## Fe$_2$F$_5$·2H$_2$O (C2/c)
r2SCAN+U results
mean atoms-in-molecules (AIM) charge on Fe: 1.89 e
mean atoms-in-molecules (AIM) charge on O: -1.24 e
mean atoms-in-molecules (AIM) charge on H: 0.64 e
mean atoms-in-molecules (AIM) charge on F: -0.77 e

## ZrMgSc (P4/nmm)
r2SCAN meta-GGA results
hyperbolic spectral bandwidth Δ(ħω): 0.00 eV
mean ε2 over 800–2500 nm (interband only, no Drude term): 43

## CsCl-type RbBr (Pm$\bar{3}$m)
r2SCAN+rVV10 results
bulk modulus B: 20 GPa
measured: bulk modulus = 14.8 GPa (CsCl structure, high-pressure phase, equation-of-state fit extrapolated to zero pressure, high-pressure X-ray diffraction)

## Ba3Al2P4 (C2/c)
r2SCAN+rVV10 results
formation energy relative to the convex hull: 12 meV per atom
cohesive energy E$_c$: 4.33 eV per atom
crystallographic density D$_x$: 3.94 g/cm^3
measured: Ba3Al2P4 (orthorhombic): density = 4.042 g/cm³ (200 K, X-ray density)

## TiNbO4 (P-1)
r2SCAN+U results
Ti 3d orbital occupancy per atom: 2.1
band center ε_3d − E$_{VBM}$ of occupied Ti states: -3.31 eV
Nb 4d orbital occupancy per atom: 2.5
band center ε_4d − E$_{VBM}$ of occupied Nb states: -6.20 eV
O 2p orbital occupancy per atom: 4.9
band center ε_2p − E$_{VBM}$ of occupied O states: -4.91 eV

## TcZnBa$_2$O$_6$ (Fm$\bar{3}$m)
r2SCAN meta-GGA results
N(E$_F$): 0.44 per eV per atom

## MnPt6In (Fm-3m)
r2SCAN meta-GGA results
mean atoms-in-molecules (AIM) basin volume for Mn: 10.0 Å3
mean atoms-in-molecules (AIM) basin volume for Pt: 17.1 Å3
mean atoms-in-molecules (AIM) basin volume for In: 12.3 Å3

## Ti3Cr3Si5 (C2/m)
r2SCAN meta-GGA results
maximum spin moment within an atomic sphere: 1.33 μB
total energy of the lowest non-AM ordering minus that of the lowest AM ordering: -14 meV per magnetic atom

## VPd5Au2 (I4/mmm)
r2SCAN meta-GGA results
zz component of the V electric-field-gradient tensor in its principal axis system: 1.73 ×10²¹ V/m²
asymmetry parameter of the electric field gradient at V: 0.11
magnitude of C$_Q$(V): 2.18 MHz
highest NQR transition frequency for V: 0.466 MHz

## Zn$_4$K$_3$RbBr$_{12}$ (R32)
r2SCAN+rVV10 results
formation energy relative to the convex hull: 126 meV per atom
cohesive energy E$_c$: 2.71 eV per atom
crystallographic density D$_x$: 2.92 g/cm^3

## Mn$_6$O$_7$F$_5$ (P1)
r2SCAN+U results
hole effective mass at 15° from [101]: 3.2 m₀
m* of holes at 23° from the normal to (100): 6.9 m₀
effective mass of holes at 13° to the b-axis: 9.1 m₀

## Zn$_2$Rh (Cmcm)
r2SCAN meta-GGA results
nearest-neighbour Rh–Zn distance: 2.60 Å
d$_{NN}$(Zn–Zn): 2.60 Å

## SrCoCmSbO$_6$ (Cm)
r2SCAN+U results
theoretical E$_{gap}$: 2.9 eV

## MgRh$_3$S$_6$O$_{24}$ (R3)
HSE06 hybrid DFT results
theoretical E$_g$ (direct): 0.72 eV

## Ni$_2$YLa$_2$B$_2$N$_3$ (I4/mmm)
r2SCAN meta-GGA results
ω$_p$: 3.81 eV
v$_F$,rms: 3.95 ×10⁵ m/s
λ × ρ$_0$: 14.5 ×10⁻¹⁶ Ω m²
smallest principal plasma frequency: 2.58 eV
largest intraband plasma frequency: 4.29 eV
ρλ along the most favorable axis: 11.6 ×10⁻¹⁶ Ω m²

## Ge (Pbcm)
HSE06 hybrid DFT results
theoretical E$_{gap}$: 0.8 eV

## BiSrF$_5$ (C2/c)
r2SCAN + SOC results
energy separation of the spin-split valence bands: 0.00 meV
k-linear spin-splitting coefficient of the valence band: 0.00 eV Å
energy separation of the spin-split conduction bands: 0.00 meV
spin-splitting coefficient α$_{CB}$: 0.00 eV Å

## C$_{12}$H$_{10}$MnN$_4$O$_{10}$ (C2/c)
r2SCAN+rVV10 results
elastic stiffness constant C$_{44}$: 17.2 GPa
elastic stiffness constant C$_{55}$: 19.4 GPa
elastic stiffness constant C$_{66}$: 16.6 GPa
elastic stiffness constant C$_{15}$: 6.2 GPa
elastic stiffness constant C$_{25}$: -4.4 GPa
elastic stiffness constant C$_{35}$: 9.6 GPa

## C$_{36}$H$_{30}$As$_2$N$_2$O$_4$Pd (P$\bar{1}$)
r2SCAN+rVV10 results
energy separation ΔE to the next valence band: 0.00 eV

## CdAlSbSe (R3m)
HSE06 hybrid DFT results
theoretical E$_{gap}$: 1.3 eV

## Sr$_2$O$_5$S (C2/m)
r2SCAN meta-GGA results
energy separation ΔE to the next valence band: 0.83 eV

## VHfI$_6$ (P$\bar{3}$1m)
HSE06 hybrid DFT results
theoretical E$_g$ (direct): 2.55 eV
theoretical band-gap energy (incl. SOC): 2.44 eV

## AgAlSn (P-1)
r2SCAN meta-GGA results
theoretical band-gap energy (incl. SOC): 0.00 eV

## InCuNiTi (F$\bar{4}$3m)
r2SCAN meta-GGA results
formation energy per atom: -0.3 eV per atom

## Ba2BiNbO6 (C2/m)
r2SCAN meta-GGA results
E$_g$ (r2SCAN, no SOC): 2.38 eV
measured: Ba2BiNbO6 (double perovskite, R-3): band gap = 2.8 eV (film, 300 K, UV-vis-NIR absorption)

## CaNaHCl$_2$ (P4/nmm)
r2SCAN meta-GGA results
formation energy per atom: -1.9 eV per atom

## La2Sn5 (Cmmm)
r2SCAN meta-GGA results
400–700 nm absorption cross section per volume of a sphere in water in the small-particle limit: 15 μm²/μm³
700–1350 nm absorption cross section per volume of a sphere in water in the small-particle limit: 3.7 μm²/μm³

## V5W3O20 (P-1)
r2SCAN+U shifted to the HSE06 gap results
long-wavelength refractive index: 2.25
ε$_{inf}$: 5.06
RI at 589 nm: 2.75
birefringence in the long-wavelength limit: 0.161
birefringence at 589 nm: 0.747
direct absorption onset at α = 1 μm⁻¹: 1.96 eV

## In$_5$CuPtBa (Imm2)
r2SCAN meta-GGA results
formation energy per atom: -0.5 eV per atom

## Mo$_2$GaAgO$_8$ (P$\bar{3}$m1)
HSE06 hybrid DFT results
theoretical E$_{gap}$: 4.6 eV

## FeCeH$_5$ (Immm)
r2SCAN meta-GGA results
magnetic moment at the Fe site: -0.38 μB

## NpRb$_2$Si$_3$O$_9$ (P6$_3$/m)
r2SCAN meta-GGA results
N$_v$ at room temperature: 1.5e+21 cm⁻³
splitting between the top valence band and the next same-spin band: 0.00 eV
energy distance to the opposite-spin VBM: 2.10 eV